Crystal, Symmetry, Case, Method, Remark, Total magnetic moment per atom [μB per atom], experimental value
MnZn3, R-3m, -, PBE, not the ground state, 0.7, -
Ca2TiVO6, P4/mmm, -, PBE, doubtful, 0.1, -
Fe2SbTe, P-6m2, -1.6% uniaxial strain along [0001], PBEsol, -, 0.6, -
manganese(II) selenide, R-3m, at 6 GPa, PBE, -, 0.0, -
H12CuPbN2O6, P-1, -, PBEsol+D3, -, 0.0, -
FeMnCdPb, P4mm, at 1.5 GPa, PBEsol, -, 1.5, -
Co15Ni8B6, Fm-3m, -, PBE, -, 0.8, -
inverse Heusler Fe2NiSi, -, -, PBE, -, 1.1, "saturation moment per atom = 1.025 μB (inverse Heusler, Hg2CuTi type, SQUID magnetometry)"